- Si4C3Ge in Amm2, -1% uniaxial strain along [001]: PBEsol density of states within about 0.2 eV of the Fermi level 0.107 states/eV per atom, energy relative to the unstrained cell 0.876 meV/atom, uniaxial stress, positive in tension -1.899 GPa
- Ba2BiTaO6 in P4/mmm, at 12 GPa: PBE change in volume -8.438 %
- ordered RuGe0.75Si0.25 in R3: HSE06 (remark: doubtful: the step to a band edge, which was taken from another method's bands, may not hold here) computed band gap 0.6 eV
- tetragonal SrTiO3 in I4/mcm, under +3% shear between [110] and [001]: PBEsol mean distance to the nearest neighbour 2.082 Å, shortest distance from Sr to its first shell of neighbours 2.598 Å, longest distance from Sr to its first shell of neighbours 2.996 Å
- BiSbS3 in C2: HSE06 computed band gap 1.4 eV
- MnP-type PtGe in Pnma, -0.8% biaxial strain in the (001) plane: MACE-MPA-0 (machine-learned potential) volume 17 Å³ per atom [expt.: unstrained PtGe (Pnma): volume 16.08 Å³/atom (diffraction)]
- Sn2S3Se in P3m1: optB88-vdW computed band gap 0.3 eV
- InGa2AlO6 in Cm, under +0.75% shear between [001] and [010]: PBE mean electron effective mass 0.25 electron masses